Simulation summary

crystal  symmetry  method  computed E_gap [eV]  experiment
CdCuAgSiSe4  No. 82  hybrid DFT (HSE06)  1.4  -
VSI  No. 12  r2SCAN+rVV10  0.4  -
V14AlN15  No. 166  DFT (r2SCAN)  0.0  -
AlGaMnTe4  No. 2  hybrid DFT (HSE06)  0.8  -
CdMg2SeS2  No. 36  hybrid DFT (HSE06)  3.4  -
magnesium metasilicate post-perovskite  No. 63  hybrid DFT (HSE06)  7.0  MgSiO3 (enstatite, Pbca): band gap 8.8 eV (300 K, normal-incidence specular reflectance)
Zn2AlO6As  No. 28  r2SCAN+rVV10  2.5  -
vanadium nitride  No. 166  DFT (PBEsol)  0.0  VN (NaCl type, Fm-3m): band gap 0 eV (a metal, no gap)
AlCo4Ce  No. 65  DFT (r2SCAN)  0.0  -
chalcopyrite CdSiAs2  I-42d  hybrid DFT (HSE06)  1.5  band gap 1.6 eV
YMgNi4  F-43m  DFT (r2SCAN)  0.0  -
RhPt3O5  No. 25  DFT (r2SCAN)  0.0  -